Simulation summary

cubic Pb2HfTiO6 in Fm-3m, #225 (+2.4% [110] uniaxial strain) was studied in SevenNet-0 (machine-learned potential), where its volume equals 13.5 Å³/atom.
Si5C4Ge in Cm was studied in PBE, where its density of states within about 0.2 eV of the Fermi level equals 0.097 states/eV per atom.
Within PBEsol, monoclinic Ti7NbN8 in C2/m, #12 (+1% [100] uniaxial strain) is found to have a lattice constant a of 19.83 Å, a lattice constant b of 2.977 Å, a lattice constant c of 5.165 Å, a density of 5.904 g/cm³, a mean distance to the nearest neighbour of 2.104 Å and a shortest distance from N to its first shell of neighbours of 2.083 Å.
cubic WSe3 (tungsten triselenide) in Pm-3m, #221 was studied in PET-OMAD-S (machine-learned potential), where its lowest optical phonon at the zone centre (negative if imaginary) equals -31.37 cm⁻¹.
Within revTPSS, AgCo2Ni in P4mm (on the lattice of FeCo2Ni) is found to have a net moment of 0.94 μB/atom.
CdZn9 in Amm2 (at 5 GPa) was studied in PBEsol, where its volume equals 13.9 Å³/atom.
Within mBJ, orthorhombic ZrGe2O6 in C222, #21 is found to have a calculated band gap of 6.48 eV.
trigonal Ga3AlN4 in P3m1, #156 (+2% [0001] uniaxial strain) was studied in PBE, where its mean transverse strain equals -0.334 %.
Within GFN1-xTB (tight binding), trigonal W3MoS2Se6 in P3m1, #156 is found to have a hole mass (harmonic mean over directions) of 0.936 m_e.
Within PW91, tetragonal TlInAs2 in P4/mmm, #123 is found to have a density of states within about 0.2 eV of the Fermi level of 0.397 states/eV per atom and a mean Fermi velocity of 7.877 10⁵ m/s.
Within PBEsol, rhombohedral PbSc2B2O7 in R32, #155 (+2% strain along the [0001] axis, no transverse cell relaxation) is found to have a calculated band gap of 3.98 eV.
B2 ScRu in Pm-3m was studied in PET-OMAD-S (machine-learned potential), where its volume equals 15.8 Å³/atom. Experiment gives it a volume of 16.43 Å³/atom (diffraction).
Within PBEsol, cubic SrSnO3 in Pm-3m is found to have a volume of 13.3 Å³/atom. In the lab, SrSnO3 (Pnma) shows a volume of 13.07 Å³/atom (diffraction).
Si in Ia-3 was studied in PBE (remark: doubtful), where its shear modulus (Hill average) equals 64.66 GPa, its Young's modulus (Hill average) equals 154.4 GPa, its Poisson's ratio (Hill average) equals 0.194, its Vickers hardness (empirical estimate) equals 9.763 GPa, its longitudinal speed of sound in a polycrystal equals 8.230 km/s and its transverse speed of sound in a polycrystal equals 5.070 km/s. When Si (Fd-3m) is measured, the shear modulus is 68.1 GPa (Voigt average of single-crystal constants), the Young's modulus is 165 GPa (single crystal, whisker), the Poisson's ratio is 0.27 (298 K), the Vickers hardness is 12 GPa and the transverse speed of sound is 5.35 km/s (298 K, isotropic average from elastic moduli). When Si (diamond structure, Fd-3m) is measured, the longitudinal speed of sound is 8433 m/s.
A two-dimensional structure of GaTe (gallium telluride) (constrained to the GaSe lattice) was studied in PBEsol, where its mean distance to the nearest neighbour equals 2.496 Å, its height between the outermost atoms equals 5.248 Å and its mean distance from the Te site to its 3 nearest neighbours equals 2.585 Å.
Within PBEsol, cubic Sb (antimony) in Pm-3m, #221 (starting from the P21/m structure) (remark: doubtful) is found to have a density of states within about 0.4 eV of the Fermi level of 0.558 states/eV per atom and an energy relative to the Pm-3m structure of -12.33 meV/atom.